InAl3P2Sb2 (R3m), (11-20) surface, 8.4 Å film / hybrid DFT (HSE06) / surface energy 0.59 J/m²
double perovskite Ba2MgMoO6, point defect Sb_Mg, substitution level 1/4 / hybrid DFT (HSE06) / theoretical widest gap near the Fermi level 1.955 eV / theoretical gap between filled and empty levels 1.292 eV / net spin moment of the cell 3 μB / largest spin moment on one atom 0.809 μB [lab value: undoped Ba2MgMoO6 (Fm-3m): band gap = 2.7 eV (powder, diffuse reflectance)]
In2AgAuAs4 (P-1) / MS-B86bl / density of states within about 0.4 eV of the Fermi level 0.264 states/eV per atom / energy of mixing from InAuAs2 and InAgAs2 in the C2/m structure -1.570 meV/atom
(001)-oriented FeNi2 surface (Cmcm), 7.0 Å thin film / hybrid DFT (HSE06) (remark: doubtful: it includes the strain energy of another functional's geometry) / surface energy 2.16 J/m²